Computed values

According to MACE-MPA-0 (machine-learned potential), monoclinic Sn3Ge4Si3 (#8) (-3% (001) biaxial strain) has a ΔE vs. the undeformed cell of 12.73 meV/atom and an average in-plane normal stress (+ tensile, − compressive) of -2.717 GPa.
According to DFT-PBE, rhombohedral HfZr2Nb2O10 (#166) (-2% (0001) biaxial strain) has a V/N of 10.7 Å³ per atom.
At the DFT-HSE06 level, a sheet of Zr4S4Te3Se (on the lattice of Sn4S4Te3Se) shows a theoretical direct band gap of 0.461 eV.
According to DFT-PBEsol, ZrSi3C4 (R3m) has a theoretical bandgap energy of 1.06 eV.
At the DFT-PBE level, orthorhombic RuWCN (#25) shows a theoretical density of 12.61 g/cm3, an average distance from each atom to its closest neighbor of 2.159 angstrom, a cell length a of 2.836 angstrom, a b lattice parameter of 2.951 angstrom, a c lattice constant of 4.894 angstrom and an avg. NN distance at the Ru site (6 neighbors) of 2.200 angstrom.
According to DFT-r2SCAN, tetragonal KCo2Nb3O10 (#123) has a largest on-site spin moment of 2.700 Bohr magnetons.
At the DFT-r2SCAN level, SnSi3O8 (Immm) shows a bulk modulus B of 272 GPa.
At the DFT-PBE level, trigonal Cd3SSeTe (#156) (remark: doubtful) shows an isotropic shear modulus μ (Hill approximation) of 12.91 GPa, a VRH-averaged elastic modulus E of 35.17 GPa, a single-crystal elastic constant C11 of 62.96 GPa, a single-crystal elastic constant C12 of 35.85 GPa, a single-crystal elastic constant C13 of 29.16 GPa and a single-crystal elastic constant C33 of 70.11 GPa.
At the HSE06@PBE level, HfGe2N4 (Pm) shows a theoretical bandgap energy of 2.51 eV.
According to DFT-PBEsol, wurtzite LiCl has a V/N of 20.1 Å³ per atom. Experiment gives LiCl (Fm-3m) a volume of 17.00 Å³/atom (diffraction).
At the rev-vdW-DF2 level, rhombohedral SnGe4STe4 (#160) (uniaxial strain ∥ [11-20]: +1%) (remark: doubtful) shows a hole effective mass (harmonic mean over directions) of 0.192 m_0.
At the DFT-PBE level, orthorhombic LaBO3 (#62) (at a pressure of 1.5 GPa) shows a theoretical bandgap energy of 4.88 eV.
According to MACE-MPA-0 (machine-learned potential), monoclinic Pt3CoGeSi3 (#6) (remark: without LO-TO splitting) has a highest phonon wavenumber at q = 0 (without LO–TO splitting) of 366 cm^-1.
At the PET-OMat-S (machine-learned potential) level, monoclinic Ag2CuSn (#11) (+1.2% (001) biaxial strain) shows a ΔE vs. the undeformed cell of 0.788 meV/atom and an average in-plane normal stress (+ tensile, − compressive) of 0.586 GPa.
At the DFT (LDA) level, CaSbI (Fmmm) shows a density of states N(E) averaged over approximately EF ± 0.2 eV of 0.476 states/eV per atom.
At the DFT-PBEsol level, tetragonal KNbO3 (#99) (uniaxial strain ∥ [110]: -1.5%) shows a lowest q = 0 optical phonon frequency ν_opt (minus sign if imaginary) of -75.07 cm^-1, an average ε∞ of 5.692 and a static refractive index n(0) averaged over directions of 2.386. In the lab, unstrained KNbO3 (Amm2) shows an electronic permittivity of 4.69. In the lab, unstrained KNbO3 (amorphous) shows a refractive index of 2.119 (barrier layer amorphised by He ion implantation, waveguide mode profiling).
At the DFT-r2SCAN level, trigonal Ru7Rh2Pt5 (#156) (+1.6% (10-10) biaxial strain) shows a V/N of 14.5 Å³ per atom.
At the DFT-PBE level, a sheet of TiSe2 shows a theoretical bandgap energy of 0.00 eV.
According to r2SCAN+D3(BJ), hexagonal AlBNAs (#187) has an E_f of -0.29 eV per atom.
At the DFT (LDA) level, Ga2SeS (P-6m2) (-1.5% biaxial strain in the (0001) plane) shows a V/N of 21.8 Å³ per atom.
According to DFT-r2SCAN, B2 RuGa (Pm-3m) has a density of states N(E) averaged over approximately EF ± 0.2 eV of 0.860 states/eV per atom and an average vF of 4.965 10⁵ m/s.
At the PBE+D3(BJ) level, monoclinic W4S5Se3 (#6) shows an avg. NN distance at the W site (6 neighbors) of 2.456 angstrom.
According to HSE06@PBE, sanmartinite (ZnWO4) (shear strain of +3% between the [100] and [010] directions) has a theoretical bandgap energy of 4.67 eV.
According to DFT-PBEsol, monoclinic Sn3GeO8 (#12) (+4.5% (010) biaxial strain) has a cell length a of 9.731 angstrom, a b lattice parameter of 6.118 angstrom, a c lattice constant of 4.923 angstrom, a theoretical density of 6.309 g/cm3, an average distance from each atom to its closest neighbor of 1.993 angstrom and a shortest bond length from Sn to its first coordination sphere of 2.037 angstrom.
According to SevenNet-0 (machine-learned potential), orthorhombic HfGeO4 (#65) has a V/N of 11.2 Å³ per atom. Measurements on HfGeO4 (I41/a) find a volume of 10.34 Å³/atom (diffraction).
At the DFT-PBEsol level, purple plague (AuAl2) (Fm-3m) shows a single-crystal elastic constant C44 of 53.04 GPa, a VRH Poisson's ratio of 0.339, a longitudinal sound velocity vl (polycrystalline) of 4.715 km s⁻¹, a polycrystalline transverse sound velocity of 2.329 km s⁻¹ and a Debye temperature derived from elastic moduli of 297.1 K. Experiment gives it a Debye temperature of 297 K (CaF2 type, calorimetric, from 1.4-4.2 K heat capacity, low-temperature calorimetry).
At the PET-OMAD-S (machine-learned potential) level, PbCdSTe (Pmmn) shows an isotropic shear modulus μ (Hill approximation) of 22.02 GPa, a VRH-averaged elastic modulus E of 58.10 GPa, a VRH Poisson's ratio of 0.319, a longitudinal sound velocity vl (polycrystalline) of 3.299 km s⁻¹, a polycrystalline transverse sound velocity of 1.700 km s⁻¹ and a Debye temperature derived from elastic moduli of 191.0 K.
At the DFT-PBEsol level, trigonal HgZnSe2 (#156) (uniaxial strain ∥ [1-100]: -1.2%) shows a mean ε_trans of 0.407 %.
According to DFT-PBEsol, trigonal EuMg2Bi2 (#164) (remark: doubtful) has a density of states N(E) averaged over approximately EF ± 0.2 eV of 0.348 states/eV per atom and a spin polarization near the Fermi level of 88.77 %.
At the DFT-PBE level, CsCl-type TiRu shows a density of states N(E) averaged over approximately EF ± 0.2 eV of 0.268 states/eV per atom, an average vF of 6.561 10⁵ m/s, an isotropic shear modulus μ (Hill approximation) of 109.0 GPa, a VRH-averaged elastic modulus E of 279.7 GPa, a single-crystal elastic constant C11 of 416.2 GPa and a single-crystal elastic constant C12 of 115.0 GPa.
According to PET-OMat-S (machine-learned potential), tetragonal TlAl2CAs (#99) (+2% (001) biaxial strain) has a ΔE vs. the undeformed cell of 6.725 meV/atom and an average in-plane normal stress (+ tensile, − compressive) of 2.627 GPa.
According to DFT (LDA), orthorhombic LaTaO4 (+1.5% (001) biaxial strain) has a cell length a of 3.981 angstrom, a b lattice parameter of 14.69 angstrom, a c lattice constant of 5.474 angstrom, a theoretical density of 7.964 g/cm3, an average distance from each atom to its closest neighbor of 2.015 angstrom and a shortest bond length from La to its first coordination sphere of 2.347 angstrom. Experimentally, LaTaO4 (Cmc21) has a = 3.931, b = 14.793, c = 5.618 Å (diffraction, on the paper's own axes).